Simulation summary

Task: estimate the r2SCAN result for NaFeTi2O6 (P4mm).
Answer: largest on-site spin moment 4.010 μ_B

Task: estimate the TPSS result for hexagonal YFeO3 (P6_3/mmc) (AFM, alternating (0001) planes).
Answer: largest on-site spin moment 3.812 μ_B

Q: What does HSE06 give for Nb2WVO8 (C2/m) (+1.6% biaxial strain in the (100) plane) (remark: not the ground state)?
A: The largest on-site spin moment is 1.633 μ_B.

Task: estimate the PBE+U result for Sr7MnIr2O12 (R32).
Answer: largest on-site spin moment 4.530 μ_B

Q: What does r2SCAN give for Rb2CoNi3F10 (P-1)?
A: The largest on-site spin moment is 2.830 μ_B.

Task: estimate the PBEsol result for Mn2SiO4 (Fd-3m) (remark: not the ground state).
Answer: largest on-site spin moment 4.354 μ_B
Experiment gives Mn2SiO4 (tephroite, Pnma) an ordered moment of 2.56 μB (single crystal, for Mn, 20 K, M1 site, antiferromagnetic component, in applied magnetic field, polarized neutron diffraction).

Q: What does r2SCAN give for Na2ZnCrF7 (Imma)?
A: The largest on-site spin moment is 2.880 μ_B.

Q: What does r2SCAN give for K2Co2B2O7 (P-31c)?
A: The largest on-site spin moment is 2.990 μ_B.

Q: What does PBE give for Mn5FeSn2 (Amm2) (15 GPa)?
A: The largest on-site spin moment is 1.713 μ_B.

Q: What does r²SCANh give for SrPbCrNbO6 (F-43m)?
A: The largest on-site spin moment is 2.806 μ_B.

Task: estimate the PBE result for V2Mn2AlB3 (P63/mmc).
Answer: largest on-site spin moment 1.740 μ_B

Q: What does PBE+U give for MnAuFeO4 (Pnma)?
A: The largest on-site spin moment is 4.260 μ_B.

Task: estimate the PBE+U result for Mg4Co6O13 (Fmm2).
Answer: largest on-site spin moment 2.960 μ_B

Q: What does PBE give for Cr4S3Se3 (R3) (-0.8% [0001] uniaxial strain)?
A: The largest on-site spin moment is 3.168 μ_B.

Q: What does r2SCAN give for Ba3TiMn2O9 (Cmm2)?
A: The largest on-site spin moment is 2.900 μ_B.

Q: What does HSEsol give for CoCl2 (P-3m1)?
A: The largest on-site spin moment is 2.679 μ_B.
In the lab, CoCl2 (rhombohedral, R-3m) shows an ordered moment of 3.1 μB (for Co, neutron diffraction).

Q: What does PBE+U give for AgCrS2O8 (C2/m)?
A: The largest on-site spin moment is 2.930 μ_B.

Task: estimate the PBE+D3(BJ) result for Co5BiO12 (C2/m).
Answer: largest on-site spin moment 0.643 μ_B

Task: estimate the PBE+U result for Mn2CuTa2O8 (P-1).
Answer: largest on-site spin moment 4.580 μ_B

Task: estimate the r2SCAN result for szomolnokite (H2FeSO5) (shear strain of +2.25% between the [100] and [010] directions) (remark: not the ground state).
Answer: largest on-site spin moment 3.678 μ_B, energy relative to the unstrained structure 0.452 meV/atom and shearing stress (τ) 0.619 GPa

Task: estimate the PBE+U result for MnF2 (P4_2/mnm) (lattice parameters set to NiF2 values).
Answer: largest on-site spin moment 4.635 μ_B
In the lab, unstrained MnF2 (P42/mnm) shows an ordered moment of 5.12 μB (for Mn, neutron powder diffraction).

Task: estimate the LDA result for RbVF3 (P6_3/mmc).
Answer: largest on-site spin moment 2.154 μ_B

Task: estimate the revTPSS result for VCuCl2F (C2/m) (1.5 GPa).
Answer: largest on-site spin moment 2.490 μ_B

Task: estimate the PW91 result for rutile MoO2 (P42/mnm).
Answer: largest on-site spin moment 1.697 μ_B

Task: estimate the PBE result for EuMnSb2 (I4/mmm) (remark: not the ground state).
Answer: largest on-site spin moment 6.510 μ_B

Task: estimate the r2SCAN result for NiAs-type MnSe (P63/mmc).
Answer: largest on-site spin moment 4.286 μ_B

Task: estimate the PBE result for Fe2IrPd (P4/mmm) ((001) in-plane biaxial strain of +0.8%).
Answer: largest on-site spin moment 2.896 μ_B, energy relative to the unstrained structure 1.333 meV/atom and ⟨σ∥⟩ (tension positive) 1.852 GPa

Q: What does r2SCAN give for Pb2FeTaO6 (Fm-3m) (+2% [111] uniaxial strain) (remark: not the ground state)?
A: The largest on-site spin moment is 3.969 μ_B, the energy relative to the unstrained structure is 3.695 meV/atom and the uniaxial stress σ (positive in tension) is 4.556 GPa.
Experiment gives unstrained Pb2FeTaO6 (alloy, R3m) an ordered moment of 3.08 μB (for Fe, 10 K, neutron powder diffraction).

Q: What does r2SCAN give for ScCoF5 (Cmcm)?
A: The largest on-site spin moment is 2.790 μ_B.

Task: estimate the vdW-DF-cx result for MnS (Cmc2_1) (+1% [001] uniaxial strain).
Answer: largest on-site spin moment 4.081 μ_B
As measured, unstrained MnS (α, Fm-3m) has an ordered moment of 5 μB (for Mn, 4.2 K).

Task: estimate the PBE+U result for KNaMn2F6 (P2_1/m).
Answer: largest on-site spin moment 4.660 μ_B

Task: estimate the revTPSS result for Bi2TiFeO6 (Amm2).
Answer: largest on-site spin moment 3.485 μ_B